Computed values

Calculations on NaCuSn2F10·2H2O in P1 with r2SCAN yield a formation energy of -2.08 eV per atom.

With r2SCAN, we obtain for Mn3SiB in Pm-3m a shear modulus G of 71 GPa and an elastic modulus (E) of 162 GPa.

Calculations on a PtBe(210) slab in P2$_1$3, #198 with r2SCAN yield an electron work function of 4.79 eV.

Calculations on NiPd$_3$Si$_4$ in P2$_1$/m, #11 with PBEsol+DMFT at 600 K with a fixed double counting, paramagnetic yield a gap in the paramagnetic DMFT spectral function of 0.0 eV, a DMFT mass enhancement of 1.06, a Sommerfeld coefficient γ per formula unit from DMFT of 5.4 mJ/(mol K²), a highest DMFT-calculated instantaneous local moment along the quantization axis of 0.98 Bohr magnetons and a maximum persistent local moment μ$_{loc}$ (one Cartesian component, paramagnetic DMFT) of 0.04 Bohr magnetons.

With r2SCAN, we obtain for the (10-10) surface of KLaVWO6 in R-3 an electron work function of 2.91 eV.

Calculations on FeIn$_2$Al$_2$O$_6$N in P6$_3$mc, #186 with r²SCAN+U yield a cell volume per atom of 11.1 Å^3/atom.

Calculations on TaRh$_6$Sb in P4/mmm, #123 with r2SCAN yield a ρ$_{calc}$ of 12.91 g cm⁻³, a ΔE vs. competing phases of -11 meV per atom, an E$_{coh}$ of 5.87 eV per atom and a Fermi-level density of states of 0.54 per eV per atom.

Calculations on BaCu$_2$S$_2$ in P2$_1$/c, #14 with r2SCAN yield a shear modulus G of 19 GPa and an elastic modulus (E) of 51 GPa.

Calculations on Ca$_6$Mg$_3$Al in P2$_1$/m, #11 with r2SCAN yield a formation energy of -0.08 eV per atom.

With r2SCAN, we obtain for Ca$_2$WAl in P2/m, #10 a magnetization M of 0.01 μB/atom.

Calculations on BeO in Fdd2, #43 with r2SCAN yield a cell volume per atom of 7.8 Å^3/atom. When BeO (P63mc) is measured, the volume is 6.90 Å³/atom (diffraction).

With r²SCAN+U, we obtain for MgMnScO$_4$ in P4/nmm, #129 a ρ$_{calc}$ of 4.13 g cm⁻³, a ΔE vs. competing phases of 214 meV per atom and a Fermi-level density of states of 0.10 per eV per atom.